| formula | symmetry | system | method | remark | result | lab value |
|---|---|---|---|---|---|---|
| La4HF3Cl8 | Imm2 | - | r²SCAN | - | ε_∞ (isotropic average) 3.134; orientationally averaged refractive index in the long-wavelength limit 1.770 | - |
| EuRh2Ge2 | I4/mmm | (100) surface, 8.2 Å film | r²SCAN | - | surface formation energy 1.5 J m-2 | - |
| ZrTaCo4 | F-43m | - | WC | - | spin polarization ratio near the Fermi energy -12.89 %; highest spin magnetic moment among all atomic sites 0.352 μ_B | - |
| BaTi2Nb2O6 | Cmmm | N_O (6-fold site), 1 in 18 | r²SCAN | - | calculated highest occupied to lowest unoccupied eigenvalue gap 0.000 eV | - |
| ScZr2Ni2 | P4/mbm | - | r2SCAN+rVV10 | - | V/N 18 Å³ per atom | - |
| Al3GaGe2O10 | Cm | - | TM | doubtful: it includes the strain energy of another functional's geometry | enthalpy of formation -2.4 eV/atom | - |
| CuGeSiP3 | - | film, in (010) orientation,, about 8 Å thick (on the ordered crystal's own axes) | PBEsol | - | cell parameter a 5.291 Å; unit-cell parameter b 12.33 Å; nearest-neighbor distance averaged over all atoms 2.245 Å; vertical height h between the lowest and highest atoms 6.537 Å | - |
| TlSe-type InGaTe2 | I4/mcm | Cu_Ga, 1 in 8 | HSE06 | - | calculated highest occupied to lowest unoccupied eigenvalue gap 0.000 eV | - |
| Ta3Fe | Pm-3n | W_Ta, 1 in 24 | GAM | - | electronic DOS in a window of about ±0.4 eV centered on the Fermi energy 0.771 states/eV per atom | - |
| anticotunnite Li2S | - | - | SevenNet-0+D3(BJ) (machine-learned potential) | - | V/N 13 Å³ per atom | Li2S (Fm-3m): volume = 15.62 Å³/atom (diffraction) |
| (11-20) YCu3P2 surface | P-3m1 | 5.9 Å film | r²SCAN | - | nearest-neighbor distance averaged over all atoms 2.433 Å; vertical distance between the film's topmost and bottommost nuclei 4.283 Å; minimum atomic pair distance r_min 2.315 Å | - |
| SnGe5Si8 | Cm | neutral Ge vacancy (next to 3 Si and 1 Sn), 42-atom cell, from the pure elements | r²SCAN | - | E_f 2.2 eV | - |
| (110) LaYAgZn surface | P4mm | 7.7 Å film | r²SCAN | - | surface formation energy 1.0 J m-2 | - |
| RbCrSe2 | R3m | - | HSE06 | - | highest spin magnetic moment among all atomic sites 3.211 μ_B | - |
| Ag2TeCl6 | R-3 | - | r2SCAN+D3(BJ) | - | directional harmonic mean hole mass ⟨1/m_h*⟩⁻¹ 1.692 m_e | - |
| Y2FeNiGe4 | Amm2 | (010) surface, 6.1 Å film | r²SCAN | doubtful: the cells may differ in a second way, such as a distortion that only some of them made, so their differences needn't come from the stated change | work function Φ 4.2 eV | - |
| ScTl5S4 | C2/m | two-dimensional crystal, 1 layer | rVV10 | - | cleavage energy 0.5 J m-2 | - |
| (110) VNiGe surface | Pnma | 9.3 Å film | r2SCAN+rVV10 | - | electronic DOS in a window of about ±0.2 eV centered on the Fermi energy 0.883 states/eV per atom | - |
| Mg3Y2Si3N8 | Pm | neutral Mg vacancy (site 2 of 2), 32-atom cell | HSE06 | - | calculated highest occupied to lowest unoccupied eigenvalue gap 1.203 eV; total spin moment per cell 2 μ_B; highest spin magnetic moment among all atomic sites 0.677 μ_B | - |
| Au6Sn2BiSb3 | Amm2 | - | r2SCAN+SOC | doubtful: it includes the strain energy of another functional's geometry | mixing energy relative to Au3SnSb2 and Au3SnBi2 in the I4/mmm structure 2.172 meV per atom | - |
| (10-10) Na3Ba3AsSb2 surface | P-62m | 7.2 Å film | PBEsol | - | E_vac − E_CBM 2.6 eV | - |
| Ga3AlP3As | Pmm2 | In_Ga (site 3 of 3), 1 in 12 | DD-RSH-CAM | - | calculated widest gap in the density of states around E_F 2.060 eV; calculated highest occupied to lowest unoccupied eigenvalue gap 2.060 eV | - |
| AgF2H | R-3m | Vac_H^0, 32-atom cell | PBEsol | - | total spin moment per cell 0.999 μ_B; highest spin magnetic moment among all atomic sites 0.116 μ_B | - |
| Nb2GaC | R-3m | - | r²SCAN | - | enthalpy of formation -0.5 eV/atom | - |